cubic intermetallic TaOs2In (Fm-3m) | DFT-LDA | mean atomic volume 16 Å^3/atom
orthorhombic intermetallic SrMgIn4Pd2 (Immm) | HSE06 hybrid DFT | formation energy per atom -0.6 eV atom⁻¹
gamma-Sr2GeSe4 | GAM | mean high-frequency relative permittivity 5.744 | direction-averaged n(0) 2.397
fergusonite lanthanum orthoniobate (C2/c) | DFT (PBEsol) | mean atomic volume 14 Å^3/atom; vs experiment: volume 13.85 Å³/atom (diffraction)
tetragonal MgZnSSe (P-4m2), ε_biax = +3% in the (001) plane, all other strains zero | r2SCAN meta-GGA | lowest Γ-point phonon frequency excluding acoustic modes (imaginary reported as negative) 60.59 cm⁻¹ | mean high-frequency relative permittivity 4.903 | direction-averaged n(0) 2.214 | refractive index difference n_e − n_o -0.048
rhombohedral Zr2CO (R-3m) | DFT (PBEsol) | theoretical density 7.073 g/cc | nearest-neighbor distance averaged over all atoms 2.286 Å | lattice parameter a 3.259 Å | unit-cell edge length c 16.11 Å | mean distance between the oxygen site and the 6 closest atoms 2.367 Å
trigonal ScGe2BiSe5 (P3m1) | rVV10 | mean atomic volume 26 Å^3/atom
tetragonal cesium rubidium sodium sulfide (CsRbNa2S2) (P4mm) | r2SCAN meta-GGA | directionally averaged lattice thermal conductivity κ_L at room temperature 1.240 W/(m K) | κ_L perpendicular to c at room temperature 1.491 W/(m K) | lattice contribution to the c-axis thermal conductivity at room temperature 0.740 W/(m K) | average κ_L at room temperature (isotopically pure) 1.242 W/(m K)
monoclinic CdPb3SSeTe2 (Cm) | HSE06 hybrid DFT | calculated smallest direct gap 1.321 eV | orientationally averaged effective hole mass (harmonic average) 0.150 m0
monoclinic lanthanum yttrium thallium sulfide (LaYTl2S4) (P2/m), (001) in-plane biaxial strain of +1.6% | DFT-LDA | strain-induced change in total energy 3.594 meV/atom | mean biaxial stress (tension positive) 1.372 GPa
orthorhombic intermetallic Rh2Ir (Immm) | r²SCAN-L | density of electronic states g(E) within roughly 0.2 eV on either side of the Fermi level 1.140 states/eV per atom | Fermi-surface average of v_F 4.834 10⁵ m/s
trigonal strontium cadmium iodide (Sr2CdI6) (P-31m), P = 3 GPa | LAK | calculated smallest direct gap 2.740 eV